HSEsol run on Al16 Bi7 Se32 Ta1 (space group I4, no. 79) finished: bandgap calculated with spin–orbit coupling (SOC) = 1.56 eV, density = 5.02 g cm⁻³, signed distance to the hull of all other phases (positive above) = 51 meV/atom
r²SCAN run on LuAuAl (space group Pnma), neutral Al vacancy, Al-rich finished: energy of formation = 1.97 eV
r²SCAN run on N6 Sc8 Zr1(21̄1̄6) surface (space group R3̄, no. 148) finished: surface energy σ = 1.39 J/m²
r²SCAN+rVV10 run on N2 Y3(101̄) surface (space group C2/m, no. 12) finished: surface energy σ = 1.22 J/m²
GGA-PBEsol run on Ta2CuGa3 (space group P63/mmc) finished: atomic volume = 14.5 Å^3/atom
r²SCAN0 run on Ca3 O7 Sn2 (space group Cmc2₁, no. 36), neutral point defect v_{O} finished: net magnetic moment of the vacancy supercell relative to the pristine supercell = 0.00 Bohr magnetons
r²SCAN+rVV10 run on K2 Te4 Zn3 (space group Ibam, no. 72) finished: K_0 = 24 GPa
r²SCAN run on Nb1 Ru1 Ta2(111) surface (space group Fm3̄m, no. 225) finished: surface energy σ = 3.11 J/m²
r²SCAN run on hexagonal yttrium indate (space group P6₃cm, no. 185) finished: K_0 = 158 GPa
r²SCAN, against HSE06's band edges run on ordered In₀.₅Al₀.₅N (space group Pmc2₁, no. 26), point defect Co_{In} finished: donor ionisation energy (E_C − E_D) = 1.85 eV, acceptor level above the VBM = 1.89 eV, deepest defect level measured from the nearest band edge = 0.65 eV
r²SCAN run on Al19 Mn8 (space group Cm, no. 8), non-spin-polarized finished: formation energy per atom = -0.06 eV per atom
r²SCAN run on Sr3TeO6 (space group P21/c) finished: formation energy per atom = -2.55 eV per atom
r²SCAN+rVV10 run on sodium tetrachlorozincate (space group Pnma, no. 62) finished: net magnetic moment μ = 0.00 μB/atom
r²SCAN+rVV10 run on As2 S1 Se2(102) surface (space group C2/m, no. 12) finished: surface energy σ = 0.25 J/m²
r²SCAN run on Al2 Ca1 Si2 (space group P3̄m1, no. 164) finished: atomic volume = 21.1 Å^3/atom; vs measured: volume = 21.11 Å³/atom (diffraction)
r²SCAN run on Sr8Cu3In4N5 (space group Immm), neutral N vacancy, N-rich finished: energy of formation = 2.39 eV
r²SCAN run on Fe1 Ge3 Mn4(101̄2) surface (space group P3̄1m, no. 162) finished: workfunction = 4.39 eV
r²SCAN run on Fe5 Ga4 Tc1 (space group Pmmm, no. 47) finished: formation energy per atom = -0.04 eV per atom
r²SCAN run on Y2Ni2Cu (space group Immm) finished: net magnetic moment μ = 0.00 μB/atom
r²SCAN+rVV10 run on strontium yttrate (space group Fd3̄m, no. 227), non-spin-polarized finished: formation energy per atom = -3.65 eV per atom
HSE run on Al1 As3 Ba3 (space group Cmce, no. 64) finished: calculated bandgap = 1.27 eV
r²SCAN run on N3 Sc2 Zr2 (space group C2/m, no. 12) finished: K_0 = 179 GPa
r²SCAN run on Be3 Cd4 Fe1 P16 Sn8 (space group I4̄, no. 82) finished: formation energy per atom = -0.18 eV per atom
LDA run on La1 Ni4 Si1 (space group Cmmm, no. 65) finished: formation energy per atom = -0.57 eV per atom
HSEsol run on As1 Cl2 Cs5 S4 (space group Amm2, no. 38) finished: formation energy per atom = -1.34 eV per atom
the study of doping limits (r²SCAN+rVV10, against HSE06's band edges) run on BiCuO2 (space group P21/m) finished: n-type doping limit (E_CBM − E_F) = 0.13 eV, E_F − E_V at the p-type doping limit = -0.06 eV
r²SCANh run on Cd7SnSi8P16 (space group I-4), no spin finished: calculated bandgap = 0.00 eV
r²SCAN run on NaMgBO3 (space group C2/c), (011) surface finished: ionization potential (IP) = 4.72 eV
r²SCAN run on Ag2 Ga1 In1 Se4 (space group I4̄, no. 82) finished: K_0 = 54 GPa
derived from a search for surface states (r²SCAN) run on Ho3 O6 Sc1 (space group R3̄, no. 148) (remark: may differ on a face or cut of like energy; 4f levels left out) finished: surface band gap as a percentage of the bulk gap at the semi-local level = 66 %
r²SCAN+U+rVV10 run on Cu8 Mo1 O32 V7 (space group P1, no. 1) finished: formation energy per atom = -1.49 eV per atom
the study of doping limits (r²SCAN+rVV10, against HSE06's band edges) run on stannite CuZn₂InSe₄ finished: n-type doping limit (E_CBM − E_F) = 0.28 eV, E_F − E_V at the p-type doping limit = 0.26 eV, lesser of the p-type doping limit above E_V and the n-type doping limit below E_C = 0.26 eV